Computed values

* Lu (P63/mmc): r2SCAN resistivity ρ at 300 K 51.3 micro-ohm cm; vs experiment: resistivity 58.2 μΩ cm (polycrystal, 295 K, handbook value)
* rhombohedral ordered In0.5Al0.5P (R-3m, No. 166): PBEsol resistivity ρ at 300 K 47.4 micro-ohm cm
* TaRu2Al (P4/mmm): r2SCAN resistivity ρ at 300 K 10.8 micro-ohm cm
* cubic LaIn3 (Pm-3m, No. 221): r2SCAN resistivity ρ at 300 K 17.8 micro-ohm cm; vs experiment: resistivity 15.7 μΩ cm (AuCu3 type, single crystal, 300 K, four-probe dc)
* gamma-VH2 (Fm-3m): r2SCAN resistivity ρ at 300 K 14.3 micro-ohm cm
* B2 MgAg: PBEsol resistivity ρ at 300 K 3.8 micro-ohm cm; vs experiment: resistivity 4.873 μΩ cm
* tetragonal TiMoC (I-4m2, No. 119), using the VMoC cell parameters: PBEsol resistivity ρ at 300 K 38.5 micro-ohm cm
* hexagonal WC (P-6m2, No. 187), uniaxial [0001] strain of -1.2%: r2SCAN resistivity ρ at 300 K 12.1 micro-ohm cm; vs experiment: unstrained WC (P-6m2): resistivity 20 μΩ cm (298 K)
* B2 TiOs (Pm-3m, No. 221), using the TiMo cell parameters: r2SCAN resistivity ρ at 300 K 5.9 micro-ohm cm
* trigonal Zr2CN (P-3m1, No. 164): PBEsol resistivity ρ at 300 K 27.7 micro-ohm cm
* TiAl3-type NbGa3, (001) in-plane biaxial strain of +1.5%: PBEsol resistivity ρ at 300 K 25.9 micro-ohm cm
* hexagonal WGe (P-6m2, No. 187): r2SCAN resistivity ρ at 300 K 13.8 micro-ohm cm
* cubic ScAs (Fm-3m, No. 225), using the ScSb cell parameters: PBEsol (remark: doubtful) resistivity ρ at 300 K 45.1 micro-ohm cm; vs experiment: unstrained ScAs (Fm-3m): resistivity 219 μΩ cm (powder, 300 K, four-lead)
* β-LiAl (Fd-3m, No. 227), uniaxial [111] strain of +3%: PBEsol resistivity ρ at 300 K 29.3 micro-ohm cm; vs experiment: unstrained LiAl (Fd-3m): resistivity 21 μΩ cm (295 K)
* AlB2-type ZrB2, (11-20) biaxial strain, ε∥ = -2.4%, ε⊥ = 0: PBEsol resistivity ρ at 300 K 4.1 micro-ohm cm; vs experiment: unstrained ZrB2 (AlB2 type, P6/mmm): resistivity 9.2 μΩ cm (293 K)
* hcp Mg (P63/mmc, No. 194): r2SCAN resistivity ρ at 300 K 4.1 micro-ohm cm; vs experiment: resistivity 4.5 μΩ cm (hcp, 293 K)
* hexagonal NbTiN2 (P-6m2, No. 187): PBEsol resistivity ρ at 300 K 22.5 micro-ohm cm
* trigonal KTiS2 (P-3m1, No. 164): PBEsol (remark: doubtful) resistivity ρ at 300 K 168.3 micro-ohm cm
* Ag, (001) biaxial strain, ε∥ = +1.5%, ε⊥ = 0: PBEsol resistivity ρ at 300 K 1.9 micro-ohm cm; vs experiment: unstrained Ag (Fm-3m): resistivity 1.62 μΩ cm (300 K, conductivity)
* rhombohedral ordered Hf0.5Ti0.5N (R3m, No. 160): PBEsol resistivity ρ at 300 K 22.8 micro-ohm cm
* CsCl-type PdCa: PBEsol resistivity ρ at 300 K 7.8 micro-ohm cm
* cubic V (Im-3m, No. 229): PBEsol resistivity ρ at 300 K 25.5 micro-ohm cm; vs experiment: resistivity 20 μΩ cm (bcc, 300 K)
* hexagonal Mo2CSi (P-6m2, No. 187): PBEsol resistivity ρ at 300 K 20.8 micro-ohm cm
* beta-Sn: PBEsol resistivity ρ at 300 K 9.9 micro-ohm cm; vs experiment: resistivity 11 μΩ cm (β (white tin), 273 K)
* orthorhombic ordered Ta0.75Nb0.25C (Cmmm, No. 65): PBEsol resistivity ρ at 300 K 18.0 micro-ohm cm
* hexagonal Al2CGe (P63/mmc, No. 194): PBEsol (remark: doubtful) resistivity ρ at 300 K 34.1 micro-ohm cm
* delta-Al3Ni2, at 6 GPa: PBEsol resistivity ρ at 300 K 4.7 micro-ohm cm
* NbB (Cmcm), on the lattice of WB: PBEsol resistivity ρ at 300 K 6.2 micro-ohm cm; vs experiment: unstrained NbB (CrB type, Cmcm): resistivity 64.5 μΩ cm (ceramic, hot-pressed)
* AgAl4 (I4/m): PBEsol resistivity ρ at 300 K 6.4 micro-ohm cm
* HfMoVC2 (R3m): PBEsol resistivity ρ at 300 K 22.3 micro-ohm cm
* NiAs-type NiSb, at 5 GPa: PBEsol resistivity ρ at 300 K 7.7 micro-ohm cm
* cubic NiSi2 (Fm-3m, No. 225), +1.5% [001]/[110] shear strain: PBEsol resistivity ρ at 300 K 11.2 micro-ohm cm; vs experiment: unstrained NiSi2 (Fm-3m): resistivity 50 μΩ cm (approximate)